TaMn2Ga (Fm-3m, cubic) was studied in DFT-PBEsol, where its lattice constant a equals 5.915 Å.

A Ga-for-In substitution in Ag2InSe2S (Cc, monoclinic) (on 1 of 6 sublattice sites) was studied in DFT-r2SCAN, where its lattice constant a equals 7.205 Å, its unit-cell edge length b equals 12.63 Å, its cell parameter along the c axis equals 7.135 Å, its average nearest-neighbor distance at the 4-coordinate dopant site equals 2.392 Å and its per-atom volume change ΔV/V0 equals -1.306 %.

Within DFT-r2SCAN, a Ta-for-Sc substitution in ScCu5 (F-43m, cubic) (on 1 of 4 sublattice sites) is found to have a lattice constant a of 6.786 Å, an average nearest-neighbor distance at the 16-coordinate dopant site of 2.804 Å and a per-atom volume change ΔV/V0 of -1.210 %.

An Ag-for-Pt substitution in Hf5Co2Pt (Fmmm, orthorhombic) (on 1 of 4 sublattice sites) was studied in DFT-r2SCAN, where its lattice constant a equals 10.05 Å, its unit-cell edge length b equals 10.08 Å, its cell parameter along the c axis equals 11.44 Å, its average nearest-neighbor distance at the 10-coordinate dopant site equals 3.006 Å and its per-atom volume change ΔV/V0 equals 0.716 %.

A Tl-for-Si substitution in InSiTe3 (P-31m, trigonal) (on 1 of 6 sublattice sites) was studied in r2SCAN+D3(BJ), where its lattice constant a equals 7.155 Å, its cell parameter along the c axis equals 7.152 Å, its average nearest-neighbor distance at the 4-coordinate dopant site equals 2.748 Å and its per-atom volume change ΔV/V0 equals 1.077 %.

Within DFT-r2SCAN, Ni substituting for Ti in B2 TiRu (Pm-3m) (1 in 16) is found to have a lattice constant a of 3.058 Å, an average nearest-neighbor distance at the 8-coordinate dopant site of 2.674 Å and a per-atom volume change ΔV/V0 of -0.869 %.

Within DFT-r2SCAN, Ti8CN4 (R-3m, rhombohedral) is found to have a lattice constant a of 5.982 Å and a cell parameter along the c axis of 14.67 Å.

Within DFT-PBEsol, Ba2UMnO6 (Fm-3m, cubic) is found to have a lattice constant a of 8.358 Å. Experimentally, it has a = 8.52 Å (experimental value quoted from Galasso).

Within DFT-r2SCAN, a Sb-for-P substitution (4-fold site) in Ca2Pt7GaP3 (F222, orthorhombic) (on 1 of 12 sublattice sites) is found to have a lattice constant a of 5.675 Å, a unit-cell edge length b of 5.674 Å, a cell parameter along the c axis of 27.61 Å, an average nearest-neighbor distance at the 4-coordinate dopant site of 2.563 Å and a per-atom volume change ΔV/V0 of 2.021 %.

A Hf-for-La substitution (next to 2 As, 1 P and 3 Se) in La8As3PSe4 (R-3m, rhombohedral) (on 1 of 16 sublattice sites) was studied in DFT-r2SCAN, where its lattice constant a equals 8.592 Å, its cell parameter along the c axis equals 21.23 Å, its average nearest-neighbor distance at the 6-coordinate dopant site equals 2.866 Å and its per-atom volume change ΔV/V0 equals -2.301 %.

Within DFT-PBEsol, Y3CoAl3Sn2 (P31m, trigonal) is found to have a lattice constant a of 7.146 Å and a cell parameter along the c axis of 4.226 Å.

Pt4Cu5Ge (P-1, triclinic) was studied in DFT-r2SCAN, where its lattice constant a equals 4.452 Å, its unit-cell edge length b equals 5.294 Å, its cell parameter along the c axis equals 6.121 Å, its D_calc equals 14.56 g cm⁻³, its mean nearest-neighbour distance equals 2.538 Å and its minimum interatomic distance equals 2.493 Å.

Cl substituting for S (site 2 of 2) in Na3BS3 (C2/c) (1 in 12) was studied in DFT-HSE06, where its lattice constant a equals 12.10 Å, its unit-cell edge length b equals 6.669 Å, its cell parameter along the c axis equals 8.540 Å, its average distance from the impurity site to its closest neighbour equals 2.754 Å and its per-atom volume change ΔV/V0 equals 2.224 %.

Within DFT-PBEsol, Fe2N (P-31m, trigonal) is found to have a lattice constant a of 4.661 Å and a cell parameter along the c axis of 4.293 Å. As measured, it has a = 4.787, c = 4.42 Å (diffraction).

An Ag-for-Pt substitution (site 2 of 2) in Ti2MnFePt2Ga2 (P-4m2, tetragonal) (on 1 of 8 sublattice sites) was studied in DFT-r2SCAN (remark: doubtful), where its lattice constant a equals 4.317 Å, its cell parameter along the c axis equals 6.256 Å, its average nearest-neighbor distance at the 8-coordinate dopant site equals 2.668 Å and its per-atom volume change ΔV/V0 equals 0.484 %.

Fe substituting for Mn in CaMnC2O6 (R-3) (1 in 4) was studied in DFT-r2SCAN, where its lattice constant a equals 4.884 Å, its cell parameter along the c axis equals 16.18 Å, its average nearest-neighbor distance at the 6-coordinate dopant site equals 2.137 Å and its per-atom volume change ΔV/V0 equals -0.733 %.

Within DFT-r2SCAN, Au substituting for Ag in MgY2Ag (Fm-3m) (1 in 8) is found to have a lattice constant a of 7.417 Å, an average nearest-neighbor distance at the 8-coordinate dopant site of 3.173 Å and a per-atom volume change ΔV/V0 of -0.439 %.

Within DFT-r2SCAN, Ga substituting for Zn in Ca2Rh3Zn (R-3m) (1 in 4) is found to have a lattice constant a of 5.453 Å, a cell parameter along the c axis of 12.33 Å, an average nearest-neighbor distance at the 6-coordinate dopant site of 2.564 Å and a per-atom volume change ΔV/V0 of 0.115 %.

Within DFT-r2SCAN, a Li-for-Ag substitution (site 2 of 4) in Ag4Al7 (P1, triclinic) (on 1 of 12 sublattice sites) is found to have a lattice constant a of 3.990 Å, a unit-cell edge length b of 6.453 Å, a cell parameter along the c axis of 7.457 Å, an average nearest-neighbor distance at the 12-coordinate dopant site of 2.835 Å and a per-atom volume change ΔV/V0 of -0.430 %.

Within DFT-r2SCAN, an Al-for-In substitution in A15 Nb3In (on 1 of 8 sublattice sites) is found to have a lattice constant a of 5.293 Å, an average nearest-neighbor distance at the 12-coordinate dopant site of 2.885 Å and a per-atom volume change ΔV/V0 of -0.760 %.

In7P4AsSb2 (Cm, monoclinic) was studied in DFT-r2SCAN, where its lattice constant a equals 18.80 Å, its unit-cell edge length b equals 4.326 Å and its cell parameter along the c axis equals 10.59 Å.

In2Al3P4Sb (Cm, monoclinic) was studied in DFT-r2SCAN, where its lattice constant a equals 13.44 Å, its unit-cell edge length b equals 4.091 Å and its cell parameter along the c axis equals 9.989 Å.

Hf3Ir2RhAl3 (P-62m) was studied in DFT-r2SCAN, where its lattice constant a equals 7.179 Å, its cell parameter along the c axis equals 3.410 Å, its D_calc equals 12.04 g cm⁻³, its mean nearest-neighbour distance equals 2.644 Å and its minimum interatomic distance equals 2.522 Å.

Within DFT-r2SCAN, Co3Si2 (P-6m2, hexagonal) is found to have a lattice constant a of 3.780 Å and a cell parameter along the c axis of 4.730 Å.